DFT results

| crystal | space group | case | measured | functional | result |
|---|---|---|---|---|---|
| CeRbCs2Cl6 | Fm-3m | - | - | HSE | calculated band gap 4.50 eV |
| ScMgAg | P4/nmm | no spin | - | r²SCAN | formation energy -0.15 eV per atom |
| spinel MgSc2Se4 | Fd-3m | - | optical gap 2.3 eV (a weak edge, below a stronger one near 2.8 eV, at 295 K, from a Tauc plot of absorption, on a powder) | GW (G0W0@r2SCAN) | calculated band gap 2.71 eV |
| AlOF | Pmmn | compare: mixture | - | PBE against the same mixture | PBE energy relative to the mixture of competing phases 42 meV/atom |
| Ta2NiEuBa2O9 | P-3m1 | - | - | r2SCANh | formation energy -3.09 eV per atom |
| Al9Ti10 | I4/mmm | - | - | r²SCAN | volume 16.2 Å^3/atom |
| NiCs2O3 | C2/m | - | - | r2SCAN+U | calculated band gap 0.99 eV |
| H2IBrO2 | P1 | - | - | r2SCAN+D4 | volume 20.7 Å^3/atom |